[DFT (PBE)] Ga5P2As2Sb [R3m]: length of lattice vector a = 4.062 Å, unit-cell edge length c = 49.86 Å, mass density = 4.770 g/cm3, ⟨d_NN⟩ = 2.448 Å, shortest Sb nearest-neighbour distance = 2.580 Å, longest Sb–X distance (X = first-shell neighbor) = 2.683 Å
[MACE-MPA-0 (machine-learned potential)] FeIrPd2 [Fm-3m]: V/N = 15 Å³ per atom
[EAM (force field)] Fe2Co3Ni3 [P-4m2]: elastic stiffness coefficient c44 = 107.3 GPa
[PET-OMat-S (machine-learned potential)] Ta3Mo3Si2C4 [P3m1]: V/N = 12 Å³ per atom
[r2SCAN+D3(BJ)] ZrTiCl8 [P2], (001) in-plane biaxial strain of +1.5%, no out-of-plane cell relaxation: ΔE vs. the undeformed cell = 0.761 meV atom⁻¹, average of the two in-plane principal stresses (tension taken as positive) = 0.593 GPa
[DFT (PBEsol)] Cu6SnMoS8 [Pm], +0.5% equibiaxial strain in (001): longest Sn–X distance (X = first-shell neighbor) = 2.432 Å, ε_zz (z normal to the (001) plane) = -0.573 %
[DFT (PBEsol)] GeSiCSn [P3m1], -3% biaxial strain in the (0001) plane, other dimensions held: ⟨d_NN⟩ = 2.066 Å, shortest Sn nearest-neighbour distance = 2.199 Å, longest Sn–X distance (X = first-shell neighbor) = 2.199 Å
[DFT (PBEsol)] Ti2V4TaNbSi8 [Amm2], -2.4% uniaxial strain along [100]: length of lattice vector a = 7.772 Å, cell length b = 6.303 Å, unit-cell edge length c = 9.124 Å, mass density = 5.929 g/cm3, ⟨d_NN⟩ = 2.548 Å, shortest Ta nearest-neighbour distance = 2.600 Å
[PET-OMat-S (machine-learned potential)] SrCaO2 [P4/mmm]: B_0 = 92 GPa
[GW (G0W0@PBE)] ScInAl2N4 [P3m1], -3% equibiaxial strain in (10-10): calculated E_g = 2.6 eV
[MACE-MPA-0 (machine-learned potential)] Ni6BSi2 [P-62m]: V/N = 10 Å³ per atom; vs measured: volume = 10.38 Å³/atom (diffraction)
[rev-vdW-DF2] NbMo3S7Se [Pm]: density of states within about 0.4 eV of the Fermi energy = 0.309 states/eV per atom
[DFT (PBE)] perovskite CsCdF3, +2% equibiaxial strain in (111): average electron effective mass = 0.41 mₑ
[GFN1-xTB (tight binding)] hexagonal close-packed Sn, initial structure: hcp: relative energy vs. the P63/mmc polymorph = -1222 meV atom⁻¹
[mBJ] wolframite-type MgWO4 [P2/c], -3% biaxial strain in the (010) plane, other dimensions held (remark: doubtful): m_h* (harmonic average over directions) = 1.753 mₑ
[rSCAN] Hf3Si5C8 [P-4]: average electron effective mass = 0.50 mₑ
[PET-OMat-S (machine-learned potential)] MnRhB2P2 [Pm]: V/N = 11 Å³ per atom
[LAK] CaCdGe [P-62m] (remark: doubtful: it includes the strain energy of another functional's geometry): formation energy per atom = -0.5 eV atom⁻¹
[DFT (PBE)] Ni2GaBi [Pmn2_1]: formation energy per atom = -0.1 eV atom⁻¹
[Stillinger-Weber (force field)] Zn5S3Se2 [R3m]: V/N = 21 Å³ per atom
[DFT (PBE)] zinc-blende AlP [F-43m], (001) in-plane biaxial strain of +2.25%, no out-of-plane cell relaxation: ⟨d_NN⟩ = 2.420 Å, shortest Al nearest-neighbour distance = 2.420 Å, longest Al–X distance (X = first-shell neighbor) = 2.420 Å
[SevenNet-0 (machine-learned potential)] NaIO2Br2 [Cmcm] (remark: doubtful: it relaxed to a cell whose proportions differ from the given one's by over 8%): lowest zone-center optical phonon frequency (negative if imaginary) = 33.18 1/cm
[GFN1-xTB (tight binding)] zinc-blende GaP, +1% [110] uniaxial strain: lowest zone-center optical phonon frequency (negative if imaginary) = 294.4 1/cm
[r2SCAN meta-GGA] GaAl2P2Sb [Imm2]: formation energy per atom = -0.5 eV atom⁻¹